First-principles data

Experiment gives CO2 (Pa-3) a volume of 14.82 Å³/atom (150 K, diffraction). PET-OMAD-S (machine-learned potential) predicts that carbon dioxide (space group P6₄22) has a V/N of 8.1 Å³ per atom. CHGNet 0.3.0 (machine-learned potential) gives KRbSn₂O₃ (space group R3̄m) a V/N of 24.7 Å³ per atom. PBE+D3(BJ) predicts that ordered Sn₀.₅Ge₁.₅SiN₄ (space group Pm) (+0.5% isotropic strain within the (001) plane) has a V/N of 12.4 Å³ per atom. PBEsol gives cadmium tin phosphide (space group R3m) a V/N of 25.3 Å³ per atom. MACE-MPA-0 (machine-learned potential) gives W2MoN3 (space group Amm2) (+3% biaxial strain in the (010) plane) a V/N of 10.2 Å³ per atom. PBEsol gives ordered Sn₀.₅Ge₀.₅Se₀.₇₅Te₀.₂₅ (space group P4/mmm) a V/N of 25.2 Å³ per atom. Measurements on Li2PdP2O7 (Imma) find a volume of 11.42 Å³/atom (diffraction). PBE gives Li2PdP2O7 (space group Imma) a V/N of 13.1 Å³ per atom. MACE-MPA-0 (machine-learned potential) gives CeAsO (space group P4/nmm) a V/N of 17.7 Å³ per atom. In experiments on unstrained PtSn4 (Ccce), the volume is 23.39 Å³/atom (diffraction). r2SCAN gives PtSn4 (space group Ccce) (-1.2% biaxial strain in the (001) plane) a V/N of 23.6 Å³ per atom. As measured, Sc2O3 (Ia-3) has a volume of 11.96 Å³/atom (diffraction). PET-OMat-S (machine-learned potential) gives scandia (space group R3̄c) a V/N of 12.0 Å³ per atom. PET-MAD-S 1.6 (machine-learned potential) predicts that HfWS₄ (space group Pc) has a V/N of 18.9 Å³ per atom. PBE gives CoSbO₄ (space group I4̄m2) (-0.8% isotropic strain within the (100) plane) a V/N of 11.8 Å³ per atom. Measurements on unstrained SiC (R3m) find a volume of 10.33 Å³/atom (diffraction). revPBE predicts that 4H-SiC (space group P63mc) (+4.5% biaxial strain in the (0001) plane) has a V/N of 11.6 Å³ per atom. SevenNet-0 (machine-learned potential) predicts that BaCaTiSnO₆ (space group I4̄) has a V/N of 13.1 Å³ per atom. PET-MAD-S 1.6+D3(BJ) (machine-learned potential) gives ordered In₀.₅Ga₀.₂₅Al₀.₂₅As (space group Cm) a V/N of 25.1 Å³ per atom. PBEsol predicts that ordered Cd₀.₅Zn₀.₅CuO₂ (space group Pmm2) has a V/N of 10.3 Å³ per atom. LDA gives KInOSe (space group Pmm2) (ε_[100] = -1.2%, uniaxial) a V/N of 24.5 Å³ per atom. When unstrained Lu2O3 (I213) is measured, the volume is 13.94 Å³/atom (diffraction). PBE predicts that A-type lutetia (ε_[0001] = -0.8%, uniaxial) has a V/N of 12.6 Å³ per atom. SevenNet-l3i5 (machine-learned potential) gives Ge₂Sb₂Se₂Te₃ (space group Cm) a V/N of 29.9 Å³ per atom. MACE-MPA-0 (machine-learned potential) gives lithium iron(III) oxide (space group P6₃mc) (+1.5% isotropic strain within the (0001) plane) (remark: not the ground state) a V/N of 10.1 Å³ per atom. SevenNet-l3i5 (machine-learned potential) gives PbSnSTe (space group Pmm2) (-1% isotropic strain within the (001) plane) a V/N of 31.4 Å³ per atom. PBE gives GeSi5N8 (space group Pm) (-1.5% biaxial strain in the (001) plane) a V/N of 10.7 Å³ per atom. As measured, BiF3 (Fm-3m) has a volume of 12.09 Å³/atom (295 K, diffraction). SevenNet-l3i5 (machine-learned potential) gives bismuth trifluoride (space group Fm3̄m) a V/N of 12.0 Å³ per atom. WC gives CdZnSiO₄ (space group Imma) a V/N of 11.0 Å³ per atom.